Calculated properties

According to PET-OMat-S (machine-learned potential), Ni3Co4Ag (P3m1, trigonal) has a lowest ω_opt(Γ) (< 0 if imaginary) of 47.10 1/cm.
According to DFT-r2SCAN, Ni5Pt2Co (I4/mmm, tetragonal) (-0.75% [001] uniaxial strain) has a net magnetization of 0.76 Bohr magnetons per atom.
At the rVV10 level, C29H23OP (Cc, monoclinic) (at 1 GPa) (remark: doubtful) shows an average electron effective mass of 6.26 m₀.
At the HSE06+D3 level, InSe (C2/m, monoclinic) (-1.5% equibiaxial strain in (100)) shows a volume of 27.5 Å^3/atom.
At the DFT-HSE06 level, MnMgSe2 (P-4m2, tetragonal) shows a net magnetization of 1.25 Bohr magnetons per atom.
At the HSE03 level, Mo8W2Nb (C2/m, monoclinic) (-1.6% equibiaxial strain in (010)) shows a volume of 15.3 Å^3/atom.
According to revTPSS, Sr2HfNbSe6 (P4/mmm) has a heat of formation of -1.30 eV atom⁻¹.
According to DFT-r2SCAN, Al4Cu4NiCo (Cm, monoclinic) (at 3 GPa) has a maximum first-shell bond length around aluminum of 3.002 Å and a volume strain εV of -2.060 %.
At the DFT-PBEsol level, Mg3BeSeTe3 (Amm2, orthorhombic) shows a volume of 28.6 Å^3/atom.
At the r²SCAN+rVV10 level, Al2Mo3 (P4/mbm, tetragonal) shows an electronic DOS in a window of about ±0.2 eV centered on the Fermi energy of 0.740 states/eV per atom.
According to SOGGA, Sc2Mn3Fe (P63/mmc) has a calculated VBM–CBM gap of 0.00 eV.
According to DFT-r2SCAN, Ti2Pt6B (Fm-3m) has a heat of formation of -0.64 eV atom⁻¹.
According to DFT-PBEsol, Mo3Ti4 (R-3m, rhombohedral) has an electronic DOS in a window of about ±0.2 eV centered on the Fermi energy of 1.662 states/eV per atom, a G_VRH of 40.46 GPa, an isotropic Young's modulus in the Voigt–Reuss–Hill (VRH) scheme of 112.7 GPa, a C11 of 233.0 GPa, a C12 of 161.5 GPa and a C13 of 147.3 GPa.
At the DFT-PBEsol level, Au3NiHf8 (P4/mmm, tetragonal) (constrained to the Hf8NiCu3 lattice) shows a calculated VBM–CBM gap of 0.00 eV.
At the rMS-RPBEl level, Pb3Ag7 (C2/m, monoclinic) (at 10 GPa) shows an electronic DOS in a window of about ±0.2 eV centered on the Fermi energy of 0.285 states/eV per atom.
According to DFT-r2SCAN, Ga (R-3m, rhombohedral) (-2.25% biaxial strain parallel to (0001), zero out-of-plane strain) has an electronic DOS in a window of about ±0.4 eV centered on the Fermi energy of 0.192 states/eV per atom and an average in-plane stress (tensile positive) of -3.277 GPa.
At the WC level, BaSnZr2O6 (Amm2) shows a heat of formation of -3.05 eV atom⁻¹.
According to DFT-PBEsol, Cr6FeCo5 (Immm) has a volume of 11.0 Å^3/atom.
According to AM05, FeB-type MnB (Pnma, orthorhombic) has a net magnetization of 0.88 Bohr magnetons per atom. As measured, it has a saturation moment per atom of 0.96 μB.
According to DFT-r2SCAN, TiAlV2Pd12 (I4/mmm) has an electronic DOS in a window of about ±0.4 eV centered on the Fermi energy of 0.565 states/eV per atom and a largest local spin magnetic moment μ_spin of 1.489 μB.
At the DFT-r2SCAN level, Cd2Ca6N (Fm-3m, cubic) (-1% equibiaxial strain in (111)) shows a cell length a of 10.05 Å, a crystallographic density Dx of 3.139 g cm⁻³, a mean nearest-neighbor separation of 2.647 Å, a shortest bond length from Ca to its first coordination sphere of 2.393 Å, a maximum first-shell bond length around calcium of 2.393 Å and a (111) out-of-plane strain of 0.455 %.
According to vdW-DF-C09, CrCaF6 (Fm-3m, cubic) has an electronic DOS in a window of about ±0.2 eV centered on the Fermi energy of 0.935 states/eV per atom, an electron spin polarization in an energy window around EF of 100 % and a largest local spin magnetic moment μ_spin of 1.795 μB.
According to PET-OMat-S (machine-learned potential), Fe2La3N6 (I4/mmm, tetragonal) (remark: without LO-TO splitting) has an ω_max(Γ) of 627 1/cm.
At the DFT-PBEsol level, Fe2Ba2O5 (P4/mmm, tetragonal) (↑↓↑↓ spin order) shows a mean nearest-neighbor separation of 2.105 Å.
According to DFT-PBEsol, Al4GaIn3SbAs7 (Pm, monoclinic) (+1.2% equibiaxial strain in (100)) has a total energy per atom referenced to zero strain of 2.286 meV per atom and an average in-plane stress (tensile positive) of 1.213 GPa.
According to HSE06+D3, GeCl2Br2 (C2/c) has a calculated VBM–CBM gap of 4.73 eV.
At the DFT-r2SCAN level, AgRu5MoW (Amm2, orthorhombic) (+2.4% equibiaxial strain in (001)) (remark: doubtful: the average over energy may be far from the value at the Fermi level itself, and can even change the other way) shows an electronic DOS in a window of about ±0.2 eV centered on the Fermi energy of 0.754 states/eV per atom.
At the DFT-r2SCAN level, Zr5HfN6 (P-62m, hexagonal) (constrained to the HfZr5O6 lattice) shows a mean nearest-neighbor separation of 2.196 Å and an average N-site bond length (5 nearest neighbors) of 2.238 Å.
According to DFT-r2SCAN, VRe3S4Te4 (R3m, rhombohedral) (constrained to the Re3SnS4Te4 lattice) has an electronic DOS in a window of about ±0.4 eV centered on the Fermi energy of 0.256 states/eV per atom.
At the LAK level, FeBr3 (R-3, rhombohedral) shows a largest local spin magnetic moment μ_spin of 3.939 μB. In the lab, FeBr3 (R-3) shows an ordered moment of 4.9 μB (single crystal, for Fe, 4.8 K, single-crystal neutron diffraction).
At the DFT-r2SCAN level, diamond-cubic Ge (Fd-3m) shows a crystallographic density Dx of 5.274 g cm⁻³, a mean nearest-neighbor separation of 2.458 Å, a cell length a of 5.677 Å and an average Ge-site bond length (4 nearest neighbors) of 2.458 Å. Experiment gives it a density of 5.3 g/cm³ (grey-white form) and a = 5.657 Å (diamond).
According to SOGGA, NbCrN (P4/nmm) has a volume of 10.8 Å^3/atom. When it is measured, the volume is 11.36 Å³/atom (diffraction).